We ran rVV10 on Hf2PtSe3Te3 (space group Cm, #8) (uniaxially strained by -1% along [010]) and found that its volume is 27 Å³/atom. We ran SevenNet-0 (machine-learned potential) on Mo2N (space group Pnnm, #58) and found that its volume is 12 Å³/atom. Experiment gives Mo2N (I41/amd) a volume of 11.76 Å³/atom (diffraction).